First-principles data

r2SCANh run on rhombohedral perovskite KNbO3 finished: ΔHf = -2.78 eV atom⁻¹; vs measured: KNbO3 (orthorhombic perovskite, Amm2): formation enthalpy = -1336 kJ/mol (powder, 298 K, oxide melt solution calorimetry with thermochemical cycle)
DFT (r2SCAN) run on BiCdO3 (R3) finished: ΔHf = -1.15 eV atom⁻¹